Volume: theory against experiment

C4H11ClSi (Pna21): calculated: r2SCAN+rVV10 10.13 Å³/atom | lab: 10.95 Å³/atom (160 K, diffraction)
C5H5N5 (P21/c): calculated: r2SCAN+rVV10 9.33 Å³/atom | lab: 10.32 Å³/atom (153 K, diffraction); 9.58 Å³/atom (100 K, diffraction)
C5H4O2N2 (P21): calculated: r2SCAN+rVV10 9.33 Å³/atom | lab: 10.17 Å³/atom (294 K, diffraction)
SrMnSn (P4/nmm): calculated: DFT-PBEsol 26.26 Å³/atom; GAM 29.75 Å³/atom; DFT-r2SCAN 28.06 Å³/atom; CHGNet 0.3.0 (machine-learned potential) 28.31 Å³/atom; rVV10 27.51 Å³/atom | lab: 27.89 Å³/atom (diffraction); 28.01 Å³/atom (diffraction)